DFT results

formula & space group & case & lab value & theory & remark & result \\
\hline
Ruddlesden-Popper Ba2ZrO4 & I4/mmm & - & - & DFT-LDA & - & calculated largest energy gap near the Fermi level 2.987 eV; calculated gap between the highest occupied and lowest unoccupied levels 2.987 eV \\
ordered Ga0.875Al0.125P0.5As0.5 & P3m1 & - & - & HSE & - & calculated largest energy gap near the Fermi level 1.785 eV; calculated gap between the highest occupied and lowest unoccupied levels 1.785 eV \\
GeSi2N4 & P2_1/m & - & - & GW (G0W0 from r2SCAN) & - & calculated largest energy gap near the Fermi level 5.775 eV; calculated gap between the highest occupied and lowest unoccupied levels 5.775 eV \\
FeF3 & I4_1/amd & substitutional Co impurity at the Fe site, site fraction 1/8 & - & r2SCAN+rVV10 & - & calculated largest energy gap near the Fermi level 1.069 eV; calculated gap between the highest occupied and lowest unoccupied levels 1.069 eV \\
monoclinic AgCNS & - & substitutional Te impurity at the S site, site fraction 1/8 & AgCNS (C2/c): band gap 3.4 eV (powder, nanostructure, diffuse reflectance) & HSE & - & calculated largest energy gap near the Fermi level 3.334 eV; calculated gap between the highest occupied and lowest unoccupied levels 3.334 eV \\
fergusonite YTaO4 & C2/c & substitutional Re impurity at the Ta site, site fraction 1/4 & undoped YTaO4 (C2/c): band gap 5.0 eV (transmittance) & r²SCAN & doubtful & calculated largest energy gap near the Fermi level 1.907 eV \\
AlBN2 & P-4m2 & neutral N vacancy (next to 4 Al), 32-atom cell & - & r²SCAN & - & calculated largest energy gap near the Fermi level 1.577 eV; calculated gap between the highest occupied and lowest unoccupied levels 0.897 eV \\
ordered Rb1.5K0.5AuSb & Pm & - & - & MGGAC & - & calculated largest energy gap near the Fermi level 1.527 eV; calculated gap between the highest occupied and lowest unoccupied levels 1.527 eV \\
InGa5Sb6 & P-4m2 & Cd substituting for Ga (site 3 of 3), 1 in 10 & - & HSE & - & calculated largest energy gap near the Fermi level 0.340 eV; calculated gap between the highest occupied and lowest unoccupied levels 0.000 eV \\
AlAsO4 & P21 & Sb substituting for As, 1 in 8 & - & HSE & - & calculated largest energy gap near the Fermi level 5.861 eV; calculated gap between the highest occupied and lowest unoccupied levels 5.861 eV \\
ordered Sc0.2In0.4Ga0.4N & Cm & substitutional Al impurity at the In site (site 2 of 2), site fraction 1/6 & - & HSE & - & calculated largest energy gap near the Fermi level 2.456 eV; calculated gap between the highest occupied and lowest unoccupied levels 2.456 eV \\
In3Ga4P5As2 & Cm & - & - & TPSSh & - & calculated largest energy gap near the Fermi level 0.997 eV; calculated gap between the highest occupied and lowest unoccupied levels 0.997 eV \\
Cd2Si2P3As & C2 & - & - & OFR2 & - & calculated largest energy gap near the Fermi level 1.374 eV; calculated gap between the highest occupied and lowest unoccupied levels 1.374 eV \\
stannite Cu2HgGeS4 & I-42m & In substituting for Hg, 1 in 4 & undoped Cu2HgGeS4 (high-temperature orthorhombic, Pmn21): band gap 1.6 eV & HSE & - & calculated largest energy gap near the Fermi level 0.853 eV; calculated gap between the highest occupied and lowest unoccupied levels 0.000 eV \\
FrBrCl3 & P1 & - & - & r²SCAN & - & calculated largest energy gap near the Fermi level 2.718 eV; calculated gap between the highest occupied and lowest unoccupied levels 2.718 eV \\
Al3B2P5 & R3m & - & - & r²SCAN & - & calculated largest energy gap near the Fermi level 1.216 eV; calculated gap between the highest occupied and lowest unoccupied levels 1.216 eV \\
HfI4 & P-1 & - & - & HSE06+D3(BJ) & - & calculated largest energy gap near the Fermi level 2.989 eV; calculated gap between the highest occupied and lowest unoccupied levels 2.989 eV \\
ZrS2I2 & P-1 & neutral S vacancy (site 1 of 2), 30-atom supercell & - & HSE03 & - & calculated largest energy gap near the Fermi level 1.873 eV; calculated gap between the highest occupied and lowest unoccupied levels 1.873 eV \\
Ba2SrBr6 & P31m & - & - & PBEsol0 & - & calculated largest energy gap near the Fermi level 5.433 eV; calculated gap between the highest occupied and lowest unoccupied levels 5.433 eV \\
Li2BF5 & Fddd & - & - & DD-r2SCANH & - & calculated largest energy gap near the Fermi level 14.22 eV; calculated gap between the highest occupied and lowest unoccupied levels 14.22 eV \\
ordered Ga0.625Al0.375P0.625As0.375 & P1 & - & - & MS-PBEl & - & calculated largest energy gap near the Fermi level 0.840 eV; calculated gap between the highest occupied and lowest unoccupied levels 0.840 eV \\
ordered Mg0.5Hg0.5S & Pmc2_1 & neutral S vacancy (site 2 of 2), 32-atom supercell & - & PBEsol+D3(BJ) & - & calculated largest energy gap near the Fermi level 1.847 eV; calculated gap between the highest occupied and lowest unoccupied levels 1.847 eV \\
ordered Ba2AuAs0.5P0.5 & P2/m & neutral interstitial Cu, 32-atom supercell & - & r2SCAN+D3(BJ)-ATM & - & calculated largest energy gap near the Fermi level 0.585 eV; calculated gap between the highest occupied and lowest unoccupied levels 0.000 eV \\
Ba2NCl & R-3m & substitutional O impurity at the Cl site, 14.3% O doping & - & HSE & - & calculated largest energy gap near the Fermi level 1.459 eV; calculated gap between the highest occupied and lowest unoccupied levels 0.476 eV; total spin magnetic moment of the cell 1 Bohr magnetons \\